Be2CuGaS4 in I-42m by TASK => conduction-band effective mass 0.48 m_e
NaGeBiTe3 in P3m1, neutral germanium self-interstitial, 24-atom supercell, referenced to the pure elements by PET-OMat-S (machine-learned potential) => defect formation energy 2.00 eV
germanium disulfide (GeS2) in P42/nmc, cadmium-on-germanium substitution, substituted fraction x = 1/8 by r²SCAN+D3(BJ) (remark: doubtful) => energy of substitution 1.86 eV
PbSi3 in P-4m2 by r2SCAN => N(E) within ~0.4 eV of E_F 0.052 states/eV per atom
ordered TiMoSe3.5Te0.5 in Pm by rev-vdW-DF2 => E_form -0.73 eV atom⁻¹
(11-20) ordered Ba0.5Sr0.5ZnSn surface in P-3m1, 9.2 Å thin film by optB88-vdW => N(E) within ~0.2 eV of E_F 0.224 states/eV per atom
Hf4S5Se2Te in Cm, O substituting for S (site 2 of 5), 1 in 20 by r²SCAN+D3(BJ) => unit-cell edge length a 25.24 Å, lattice constant b 3.679 Å, c lattice constant 6.378 Å, mean dopant–neighbour distance over the 3 closest atoms 2.110 Å, atomic volume change ΔΩ/Ω_0 -0.818 %
Co3N in P6322 by HSE06 => maximum local spin moment 1.420 μ_B
(110) ordered TiIn0.8Ga0.2 surface in P4/mmm, 4.1 Å thin film by r²SCAN+D3(BJ)-ATM => electron work function 4.24 eV
L12 Ni3Fe in Pm-3m, Be substituting for Ni, 1 in 24 by HSE03 (remark: doubtful) => net spin magnetic moment per cell 46.5 μ_B
(11-20) ordered Mg0.5Cd0.25Zn0.25O surface in P3m1, 6.7 Å thin film by r2SCAN => ionization potential (IP) 5.78 eV
Ta3MoN4 in P2/m, carbon-on-nitrogen substitution (next to 1 Mo and 5 Ta), substituted fraction x = 1/16 by HSE06 (remark: doubtful: it includes the strain energy of another functional's geometry) => energy of substitution 1.04 eV
Cd2ZnSe3 in P3m1, (11-20) surface, 8.4 Å film by r²SCAN+rVV10 => surface energy γ 0.44 J/m^2
MgSc4Al5 in P4/mmm, (101) surface, 6.2 Å film by SOGGA => calculated band gap 0.00 eV
(11-20) BaSrPBr surface in R3m, 9.0 Å thin film by MS0 => ionization potential (IP) 3.24 eV
Sc3Ir2Zn in P4/mmm, (101) surface, 6.1 Å film by r2SCAN => mean nearest-neighbour distance 2.615 Å, slab thickness d between the centres of the outermost atoms 5.047 Å, shortest nearest-neighbor distance 2.532 Å
(010) Ag3Cu4 surface in Cm, 5.5 Å thin film by r2SCAN => surface energy γ 1.38 J/m^2
RhPt2In4 in C2/m by r2SCAN => unit-cell edge length a 7.197 Å, lattice constant b 4.162 Å, c lattice constant 10.01 Å, mass density 10.86 g/cc, mean nearest-neighbour distance 2.709 Å, mean In–neighbor distance (6 nearest neighbors) 2.802 Å
BeAg2SnTe3S in P1 by HSE06 => E_form -0.34 eV atom⁻¹
TaRh3 in R-3m by r2SCAN => volume 14.4 A^3/atom [measured: TaRh3 (Pm-3m): volume 14.38 Å³/atom (diffraction)]
CaZn4Si3 in P4/mmm, neutral vacant silicon site (8-fold site), 32 atoms/cell by r2SCAN => N(E) within ~0.4 eV of E_F 0.202 states/eV per atom
CaIrAl4Si2 in P4/mmm, neutral iridium on the aluminum site, 32-atom supercell, referenced to the pure elements by optB88-vdW (remark: doubtful: it includes the strain energy of another functional's geometry) => defect formation energy 0.03 eV
Mg5Ag6Pb in C2/m by PET-OMat-S (machine-learned potential) => volume 19.5 A^3/atom
ordered Cd0.5Hg0.5S in I-42d, neutral copper interstitial, 32-atom supercell, referenced to the pure elements by HSE06 (remark: doubtful: it includes the strain energy of another functional's geometry) => defect formation energy 1.50 eV